DFT results

* NiZnSiO₄ (Pnma): PBE+U lattice parameter along the a axis 10.31 angstrom, lattice parameter b 6.034 angstrom, c lattice constant 4.823 angstrom
* Zr₂Nb₂Cr₅Mn₃ (P6₃/mmc): PBE lattice parameter along the a axis 4.988 angstrom, c lattice constant 15.97 angstrom
* MoRu₉ (P6̄m2), -1% biaxial strain parallel to (0001): r²SCAN lattice parameter along the a axis 2.688 angstrom, c lattice constant 21.58 angstrom, mass per unit volume 12.36 g cm⁻³, average nearest-neighbour interatomic distance 2.643 angstrom, shortest bond length from Ru to its first coordination sphere 2.631 angstrom, first-shell Ru bond distance (max.) 2.730 angstrom
* Ta₃WC₄ (R3̄m): PBEsol lattice parameter along the a axis 3.123 angstrom, c lattice constant 30.55 angstrom, mass per unit volume 14.96 g cm⁻³, average nearest-neighbour interatomic distance 2.200 angstrom, shortest bond length from C to its first coordination sphere 2.185 angstrom, first-shell C bond distance (max.) 2.219 angstrom
* Ni3As4O6F6 (I-43m): PBE+U lattice parameter along the a axis 8.043 angstrom
* PtNi₃GeSi₃ (Pm), 4 GPa: PBEsol lattice parameter along the a axis 5.232 angstrom, lattice parameter b 3.414 angstrom, c lattice constant 5.679 angstrom, mass per unit volume 8.644 g cm⁻³, average nearest-neighbour interatomic distance 2.305 angstrom, shortest bond length from Ni to its first coordination sphere 2.279 angstrom
* SnSi7C8 (P3m1), -0.8% biaxial strain in the (0001) plane: r²SCAN lattice parameter along the a axis 3.112 angstrom, c lattice constant 20.68 angstrom, mass per unit volume 3.938 g cm⁻³, average nearest-neighbour interatomic distance 1.892 angstrom, shortest bond length from C to its first coordination sphere 1.842 angstrom, first-shell C bond distance (max.) 2.034 angstrom
* Y₂Sc₃InN₆ (Cm), -3.6% biaxial strain parallel to (001): PBE lattice parameter along the a axis 13.93 angstrom, lattice parameter b 3.196 angstrom, c lattice constant 6.756 angstrom, mass per unit volume 5.790 g cm⁻³, average nearest-neighbour interatomic distance 2.235 angstrom, shortest bond length from Sc to its first coordination sphere 2.205 angstrom
* NaNbO₃ (Pm3̄m): r²SCAN lattice parameter along the a axis 3.946 angstrom, mass per unit volume 4.428 g cm⁻³, average nearest-neighbour interatomic distance 2.137 angstrom, shortest interatomic distance involving Nb 1.973 angstrom [experiment: a = 3.9 Å (perovskite (E2_1), indexed as cubic perovskite type); NaNbO3 (natroniobite): density = 4.4 g/cm³ (natural mineral, specific gravity)]
* Ge2Si3C3Sn2 (P3m1): PBE lattice parameter along the a axis 3.625 angstrom, c lattice constant 15.08 angstrom, mass per unit volume 4.867 g cm⁻³, average nearest-neighbour interatomic distance 2.098 angstrom
* W₃MoSe₃Te₅ (Pm), +0.8% strain applied along the [010] axis: r2SCAN+D3(BJ) lattice parameter along the a axis 6.167 angstrom, lattice parameter b 3.432 angstrom, c lattice constant 13.78 angstrom, mass per unit volume 8.688 g cm⁻³, average nearest-neighbour interatomic distance 2.631 angstrom, shortest bond length from Se to its first coordination sphere 2.513 angstrom
* GeSn₂N₄ (P2₁/m): PBEsol lattice parameter along the a axis 8.523 angstrom, lattice parameter b 3.309 angstrom, c lattice constant 8.610 angstrom, mass per unit volume 5.727 g cm⁻³, average nearest-neighbour interatomic distance 1.923 angstrom, angle β between the conventional lattice vectors a and c 119.1 °
* NaZn₃B (P6/mmm), 6 GPa: PBE lattice parameter along the a axis 5.389 angstrom, c lattice constant 5.653 angstrom, mass per unit volume 5.370 g cm⁻³, average nearest-neighbour interatomic distance 2.324 angstrom, mean first-shell distance at the Na site 3.031 angstrom
* Cd₂SSe (R3m): PBEsol lattice parameter along the a axis 4.212 angstrom, c lattice constant 20.68 angstrom, mass per unit volume 5.266 g cm⁻³, average nearest-neighbour interatomic distance 2.553 angstrom, shortest bond length from S to its first coordination sphere 2.524 angstrom, first-shell S bond distance (max.) 2.552 angstrom
* MgZnO₂ (P3m1), P3m1 site ordering, fraction of unlike pairs = 25%: PBEsol lattice parameter along the a axis 3.264 angstrom, c lattice constant 10.29 angstrom, mass per unit volume 4.258 g cm⁻³, average nearest-neighbour interatomic distance 1.973 angstrom
* α-SnO, -1.2% biaxial strain parallel to (001): PBE+D3(BJ) lattice parameter along the a axis 3.792 angstrom, c lattice constant 4.784 angstrom, mass per unit volume 6.505 g cm⁻³, average nearest-neighbour interatomic distance 2.232 angstrom, shortest bond length from O to its first coordination sphere 2.232 angstrom, first-shell O bond distance (max.) 2.232 angstrom [experiment: unstrained SnO (tetragonal PbO (B10) type, P4/nmm): a = 3.804, c = 4.826 Å; unstrained SnO (tetragonal, PbO (red) type, P4/nmm): density = 6.4 g/cm³ (X-ray)]
* Ga4Al2P3As3 (P-4m2): PBE lattice parameter along the a axis 3.977 angstrom, c lattice constant 16.86 angstrom, mass per unit volume 4.053 g cm⁻³, average nearest-neighbour interatomic distance 2.418 angstrom
* Mn7FeNi8 (Fmmm): PBE lattice parameter along the a axis 5.667 angstrom, lattice parameter b 11.36 angstrom, c lattice constant 12.27 angstrom, mass per unit volume 7.655 g cm⁻³, average nearest-neighbour interatomic distance 2.511 angstrom
* AlB4N3As2 (Cm), at 1 GPa: r2SCAN+D3(BJ) lattice parameter along the a axis 7.965 angstrom, lattice parameter b 6.789 angstrom, c lattice constant 5.014 angstrom, mass per unit volume 3.376 g cm⁻³, average nearest-neighbour interatomic distance 1.587 angstrom, shortest bond length from B to its first coordination sphere 1.413 angstrom
* HgGeO3 (R32), at 12 GPa: PBEsol lattice parameter along the a axis 5.415 angstrom, c lattice constant 13.03 angstrom, mass per unit volume 9.676 g cm⁻³, average nearest-neighbour interatomic distance 1.954 angstrom, shortest bond length from Hg to its first coordination sphere 2.151 angstrom, first-shell Hg bond distance (max.) 2.151 angstrom
* Hf2TiMoSi4 (Pmmm), at 12 GPa: r²SCAN lattice parameter along the a axis 3.617 angstrom, lattice parameter b 4.371 angstrom, c lattice constant 7.419 angstrom, mass per unit volume 8.679 g cm⁻³, average nearest-neighbour interatomic distance 2.559 angstrom
* Cd₄MnSe₅ (R3m), 4 GPa: PBEsol lattice parameter along the a axis 4.188 angstrom, c lattice constant 50.83 angstrom, mass per unit volume 5.804 g cm⁻³, average nearest-neighbour interatomic distance 2.542 angstrom, shortest bond length from Mn to its first coordination sphere 2.444 angstrom, first-shell Mn bond distance (max.) 2.488 angstrom
* In₂B₂N₃As (Cm), 7.5 GPa: PBE lattice parameter along the a axis 12.02 angstrom, lattice parameter b 3.273 angstrom, c lattice constant 5.503 angstrom, mass per unit volume 6.237 g cm⁻³, average nearest-neighbour interatomic distance 1.738 angstrom, shortest bond length from As to its first coordination sphere 2.095 angstrom
* Chevrel-phase BaMo₆S₈: r²SCAN lattice parameter along the a axis 9.368 angstrom, c lattice constant 11.85 angstrom, mass per unit volume 5.363 g cm⁻³, average nearest-neighbour interatomic distance 2.456 angstrom, shortest bond length from Ba to its first coordination sphere 2.991 angstrom, first-shell Ba bond distance (max.) 3.252 angstrom [experiment: a = 9.277, c = 11.793 Å (177 K, diffraction)]